Computed values

NaCl-type LaO by linear response in r2SCAN → electron-phonon mass enhancement parameter λ at the r2SCAN level 1.12; vs observed: electron–phonon coupling constant 0.68 (polycrystal, by McMillan's formula, McMillan equation)
RhBe2 in Fd-3m by linear response in r2SCAN → electron-phonon mass enhancement parameter λ at the r2SCAN level 0.38
ordered Ba0.5Sr0.5Sn0.75Si0.25 in Imm2, #44 by linear response in r2SCAN → electron-phonon mass enhancement parameter λ at the r2SCAN level 0.20
CNNb2 in R-3m, #166 by linear response in r2SCAN → electron-phonon mass enhancement parameter λ at the r2SCAN level 0.79
Zr2TcIr in Fm-3m by linear response in r2SCAN → electron-phonon mass enhancement parameter λ at the r2SCAN level 0.13
Bi4La2Rh in P-4m2, #115 by linear response in r2SCAN → electron-phonon mass enhancement parameter λ at the r2SCAN level 1.46
LiZrRuSn in F-43m by linear response in r2SCAN → electron-phonon mass enhancement parameter λ at the r2SCAN level 0.95
Li3MgSn4 in P4/mmm, #123 by linear response in r2SCAN → electron-phonon mass enhancement parameter λ at the r2SCAN level 0.54